Computed values

DFT-HSE06 gives Sr3As4 (Fdd2) a calculated direct band gap of 1.42 eV.

DFT-HSE06 predicts that β-TaON (P2₁/c) has a calculated direct band gap of 3.37 eV. In the lab, it shows a smallest direct gap of 2.67 eV (powder, optical).

DFT-HSE06 predicts that MgSiAsP (I2₁2₁2₁) has a calculated direct band gap of 1.89 eV.

DFT-HSE06 predicts that LiMgAlH₆ (P321) has a calculated direct band gap of 4.76 eV.